{"formula": "Ti3TaNb", "case": "(110) thin film, about 10 Å thick (on the ordered crystal's own axes)", "xc": "optB86b-vdW", "density of states within about 0.2 eV of the Fermi level [states/eV per atom]": 1.626}
{"formula": "delafossite AgInO2", "sg": "R-3m", "case": "Cr substituting for Ag, 14.3% Cr", "xc": "SOGGA", "remark": "doubtful: the moment doesn't fit the electron count, so bands are partly filled on this k-mesh", "net spin moment of the cell [μB]": 4.888, "largest spin moment on one atom [μB]": 3.824}
{"formula": "ScIn6GaN8", "sg": "C2/m", "case": "neutral In vacancy (site 1 of 3), 32-atom cell", "xc": "DFT (r2SCAN)", "calculated widest gap near the Fermi level [eV]": 0.931, "calculated gap between filled and empty levels [eV]": 0.000}
{"formula": "W3S2Te2Se2", "sg": "Imm2", "xc": "MS-PBEl", "remark": "doubtful: it includes the strain energy of another functional's geometry", "energy of mixing from W3S2Se4 and W3S2Te4 in the P-6m2 structure [meV/atom]": 0.844}
{"formula": "Sc3Rh4Cu(10-10) surface", "sg": "R-3m", "case": "5.1 Å film", "xc": "hybrid DFT (HSE06)", "work function [eV]": 3.7}
{"formula": "In2Ga2Al3N7", "sg": "Cm", "case": "Mg atom occupying an Al lattice site (Mg_Al) (site 3 of 3), 1 in 6", "xc": "DFT (r2SCAN)", "remark": "doubtful: the moment doesn't fit the electron count, so bands are partly filled on this k-mesh", "net spin moment of the cell [μB]": 0.688, "largest spin moment on one atom [μB]": 0.137}
{"formula": "cesium calcium tribromide(110) surface", "sg": "Cmcm", "case": "12.4 Å film", "xc": "HISS", "ionization energy [eV]": 7.5}
{"formula": "GaSiO3(11-20) surface", "sg": "P-31m", "case": "4.7 Å film", "xc": "DFT-PBEsol", "remark": "doubtful: the cells may differ in a second way, such as a distortion that only some of them made, so their differences needn't come from the stated change", "ionization energy [eV]": 7.1}
{"formula": "V", "sg": "Im-3m", "case": "(111) surface, 7.7 Å film", "measured": "V (bcc, Im-3m): mean surface energy 2.5 J/m²", "xc": "DFT (LDA)", "remark": "doubtful: it includes the strain energy of another functional's geometry", "surface energy [J/m²]": 3.0}
{"formula": "Co3CuAu5In6", "sg": "Cm", "case": "far pair", "xc": "HISS", "remark": "doubtful: it includes the strain energy of another functional's geometry", "interaction energy of the pair (negative for attraction) [eV]": -0.865}
{"formula": "NbW3S3Se5", "sg": "Pm", "case": "neutral interstitial Nb (Nb_i), 24-atom cell, from the pure elements", "xc": "r2SCAN+rVV10", "remark": "doubtful: the cells may differ in a second way, such as a distortion that only some of them made, so their differences needn't come from the stated change", "formation energy [eV]": 0.9}
{"formula": "Ru7Rh2Pt", "sg": "P-6m2", "case": "Ag atom occupying a Ru lattice site (Ag_Ru) (site 3 of 4), 14.3% Ag", "xc": "DFT (r2SCAN)", "lattice constant a [Å]": 2.717, "lattice constant c [Å]": 22.04, "mean distance from the doped site to its 12 nearest neighbours [Å]": 2.799, "change in volume per atom [%]": 2.530}
{"formula": "Sr2MgAu(110) surface", "sg": "P4/mmm", "case": "13.4 Å film", "xc": "DFT-PBEsol", "remark": "doubtful", "density of states within about 0.2 eV of the Fermi level [states/eV per atom]": 0.885}
{"formula": "LaPt2Ga", "sg": "P63/mmc", "case": "(11-20) surface, 10.9 Å film", "xc": "DFT-PBEsol", "work function [eV]": 3.7}
{"formula": "monoclinic Ba2BiTaO6", "measured": "Ba2BiTaO6 (R-3): band gap 3.2 eV (film, 40 nm, optical absorption)", "xc": "optPBE-vdW", "calculated widest gap near the Fermi level [eV]": 2.578, "calculated gap between filled and empty levels [eV]": 2.578}
{"formula": "ordered Mg0.125Cd0.5Zn0.375O", "sg": "P3m1", "case": "neutral interstitial O (O_i), 48-atom cell, from the pure elements", "xc": "hybrid DFT (HSE06)", "remark": "doubtful: it includes the strain energy of another functional's geometry", "formation energy [eV]": 1.2}
{"formula": "Ta3Pt5", "sg": "Cmmm", "xc": "DFT (r2SCAN)", "volume [Å³ per atom]": 16}
{"formula": "MgSc2Pd4Sn", "sg": "R-3m", "case": "neutral Sc on the Pd site (Sc_Pd) (next to 3 Mg, 6 Pd, 4 Sc and 1 Sn), 32-atom cell, from the pure elements", "xc": "GAM", "remark": "doubtful: it includes the strain energy of another functional's geometry", "formation energy [eV]": 2.4}
{"formula": "PdNiCuIn2", "sg": "P3m1", "case": "neutral In on the Pd site (In_Pd), 30-atom cell", "xc": "r2SCAN-L", "density of states within about 0.4 eV of the Fermi level [states/eV per atom]": 0.468}
{"formula": "CoNi3Cu3(11-20) surface", "sg": "R3m", "case": "3.7 Å film", "xc": "DFT (r2SCAN)", "magnetic moment [μB per atom]": 0.7}
{"formula": "YHSe2", "case": "neutral Se vacancy defect (Vac_Se) (3-fold site) in a sheet, 32-atom cell, from the pure elements", "xc": "hybrid DFT (HSE06)", "formation energy [eV]": 1.5}
{"formula": "Mg3RuPd2InGe2", "sg": "Amm2", "xc": "PET-OMat-S (machine-learned potential)", "volume [Å³ per atom]": 17}
{"formula": "Cd7BiSe8", "sg": "P-4m2", "case": "far pair", "xc": "PET-OMat-S+D3(BJ) (machine-learned potential)", "remark": "doubtful: the cell, or its vacuum, may be too small for this result", "interaction energy of the pair (negative for attraction) [eV]": 0.540}
{"formula": "Na2CdSnCl6", "sg": "R3", "case": "neutral Sn-on-Na antisite (site 2 of 2), 30-atom cell", "xc": "DD-RSH-CAM", "remark": "doubtful", "net spin moment of the cell [μB]": 1}
{"formula": "Sc2VAlO6", "sg": "R3", "case": "Si atom occupying an Al lattice site (Si_Al), 1 in 4", "xc": "DFT (r2SCAN)", "net spin moment of the cell [μB]": 9, "largest spin moment on one atom [μB]": 1.765}
{"formula": "CaAg2ZnF8(010) surface", "sg": "C2/m", "case": "10.3 Å film", "xc": "hybrid DFT (HSE06)", "calculated band gap [eV]": 0.0}
{"formula": "CdZn5O6", "sg": "P31m", "case": "neutral Cd on the Zn site (Cd_Zn) (site 2 of 2), 36-atom cell", "xc": "DFT (r2SCAN)", "mean outward shift of the defect site's first shell of neighbours [Å]": 0.188, "largest shift of a host atom [Å]": 0.196}
{"formula": "MgIn2S2Te2", "sg": "C2", "xc": "DFT-PBEsol", "remark": "doubtful", "mean electronic relative permittivity": 7.553, "long-wavelength refractive index (mean over directions)": 2.748}
{"formula": "ordered Nb3Se0.5S1.5", "sg": "Amm2", "xc": "r2SCAN+D3(BJ)", "volume [Å³ per atom]": 18}
{"formula": "ordered Ga0.2Al0.8As0.4Sb0.6(100) surface", "sg": "I-4m2", "case": "8.4 Å film", "xc": "DFT (r2SCAN)", "calculated band gap [eV]": 1.0}
{"formula": "Ti4AuSiN2", "sg": "P-6m2", "case": "neutral interstitial Au (Au_i), 32-atom cell", "xc": "DFT (r2SCAN)", "largest shift of a host atom [Å]": 0.883}
{"formula": "Nb14ZnSn", "sg": "P4/mmm", "xc": "r2SCAN+SOC", "density of states within about 0.4 eV of the Fermi level [states/eV per atom]": 1.014}